[r2SCAN meta-GGA] monoclinic YZr₂Pt₂CuSb₄ (space group Cc, no. 9): E_form = -0.85 eV atom⁻¹
[r2SCAN meta-GGA] trigonal TmAgSe₂ (space group P3̄m1, no. 164): E_form = -1.41 eV atom⁻¹
[HSEsol] tetragonal PbTiO₃: E_form = -2.45 eV atom⁻¹; vs experimental value: formation enthalpy -1198.7 kJ/mol, or -2.4847 eV/atom (macedonite, 298.15 K)
[r2SCAN meta-GGA] hexagonal Sr₈MnGe (space group P6₃/mmc, no. 194): E_form = -0.16 eV atom⁻¹
[r2SCAN meta-GGA] MgGa2SiN4 (space group I-42m): E_form = -0.98 eV atom⁻¹
[r²SCAN+rVV10] InAlSe3 (space group R3m): E_form = -0.82 eV atom⁻¹
[r2SCAN meta-GGA] monoclinic LiCd₂InSb₄ (space group Pc, no. 7): E_form = -0.20 eV atom⁻¹
[r2SCAN meta-GGA] orthorhombic Ta₃VMo₂Si₁₂ (space group C222, no. 21): E_form = -0.43 eV atom⁻¹
[HSE06+D3] CuWTe2Cl (space group P3m1): E_form = -0.31 eV atom⁻¹
[r2SCAN meta-GGA] orthorhombic MgIn₂SnN₄ (space group Pmn2₁, no. 31): E_form = -0.30 eV atom⁻¹
[r2SCAN meta-GGA] trigonal ScNb₅C₆ (space group P3̄m1, no. 164): E_form = -0.68 eV atom⁻¹
[r2SCAN meta-GGA] orthorhombic NaMgH₃ (space group Pnma, no. 62): E_form = -0.30 eV atom⁻¹; vs experimental value: formation enthalpy -0.301 eV per atom (from hydrogen's equilibrium pressures)
[r²SCAN+rVV10] chalcopyrite CuBTe₂: E_form = 0.10 eV atom⁻¹
[r2SCAN meta-GGA] orthorhombic Cs₃YBiSb (space group Pbcm, no. 57): E_form = -0.78 eV atom⁻¹
[r2SCAN meta-GGA] hexagonal Mo₂P (space group P6̄2m, no. 189): E_form = -0.30 eV atom⁻¹
[r2SCAN meta-GGA] hexagonal LiH (space group P6₃/mmc, no. 194): E_form = -0.45 eV atom⁻¹; vs experimental value: LiH (Fm-3m): formation enthalpy -90.5 kJ/mol (298.15 K)
[r2SCAN meta-GGA] Pd12P2H5 (space group Pmm2): E_form = -0.23 eV atom⁻¹
[rev-vdW-DF2] orthorhombic SrWON₂ (space group Amm2, no. 38): E_form = -1.52 eV atom⁻¹
[r2SCAN meta-GGA] trigonal CsPrMgCd₂S₅ (space group P3m1, no. 156): E_form = -1.47 eV atom⁻¹
[rev-vdW-DF2] tetragonal LuSnSe (space group P4/nmm, no. 129): E_form = -1.11 eV atom⁻¹
[r²SCAN+rVV10] MgZn2BeS4 (space group I-42m): E_form = -1.19 eV atom⁻¹
[r²SCAN+rVV10] TlSbO3 (space group P6322): E_form = -1.43 eV atom⁻¹
[HSE06 hybrid DFT] Zr2N2S (space group P-3m1): E_form = -1.87 eV atom⁻¹
[r²SCAN+U] monoclinic Fe₂TiO₅ (space group Cc, no. 9): E_form = -2.28 eV atom⁻¹; vs experimental value: Fe2TiO5 (pseudobrookite, Cmcm): formation enthalpy -1753.5 kJ/mol (298 K)